Within r²SCAN, a free-standing 2D crystal of NbS2Br2 is found to have an electron affinity of 4.00 eV.

TiVSi2 (Pmmm) was studied in LDA, where its volume equals 13.0 Å³ per atom.

Within TPSS, B1 InN is found to have a volume of 12.9 Å³ per atom. Experimentally, InN (P63mc) has a volume of 15.39 Å³/atom (diffraction).

Within r²SCAN, MoFe (Cmmm) is found to have a net moment of 0.00 μB per atom.